Computed values

At the vdW-DF-cx level, SnCuO2 (space group P4mm) (remark: doubtful: it relaxed to a cell whose proportions differ from the given one's by over 8%) shows a volume of 14.3 Å³/atom. As measured, ScPd (Pm-3m) has a volume of 17.69 Å³/atom (diffraction). According to PBE, ScPd (space group Pm-3m) has a volume of 18.2 Å³/atom. Experimentally, BaFCl (P4/nmm) has a volume of 23.25 Å³/atom (diffraction). According to rev-vdW-DF2, PbFCl-type BaFCl has a volume of 23.0 Å³/atom. At the PET-OMat-S (machine-learned potential) level, ordered Sn0.25Si0.75 (space group P3m1) shows a volume of 23.9 Å³/atom. At the PBE+D3(BJ) level, HfSe2 (space group P63mc) shows a volume of 24.6 Å³/atom. According to LDA, La2Co3Cu3 (space group Pmmm) (-1.2% biaxial strain in the (001) plane) has a volume of 14.4 Å³/atom. According to LDA, Cu2OF2 (space group C2/m) has a volume of 10.8 Å³/atom. In the lab, Mg2Sn (Fm-3m) shows a volume of 25.80 Å³/atom (diffraction). According to SevenNet-l3i5 (machine-learned potential), antifluorite Mg2Sn (space group Fm-3m) has a volume of 26.4 Å³/atom. According to PBEsol, AgBiSeTe (space group R3m) has a volume of 31.8 Å³/atom. According to r²SCAN, MgCo3O4 (space group Amm2) (remark: not the ground state) has a volume of 12.3 Å³/atom. When unstrained YTe (Fm-3m) is measured, the volume is 28.57 Å³/atom (diffraction). According to PBE, YTe (space group P-6m2) (+0.75% biaxial strain in the (0001) plane) has a volume of 29.7 Å³/atom. At the PBEsol level, ordered Sn0.5Ge0.5O2 (space group P-421m) shows a volume of 10.8 Å³/atom. When TlInSe2 (I4/mcm) is measured, the volume is 27.77 Å³/atom (diffraction). According to optB88-vdW, TlSe-type TlInSe2 has a volume of 29.3 Å³/atom. Measurements on unstrained SiO2 (P63/mmc) find a volume of 15.23 Å³/atom (diffraction). At the non-SCC DFTB (tight binding) level, beta-tridymite SiO2 (space group P63/mmc) (+1.2% biaxial strain in the (0001) plane) shows a volume of 16.5 Å³/atom. At the MACE-MPA-0 (machine-learned potential) level, Ga4Ge (space group R-3m) shows a volume of 24.6 Å³/atom. At the r²SCAN level, YGaO3 (space group C2/m) shows a volume of 12.5 Å³/atom.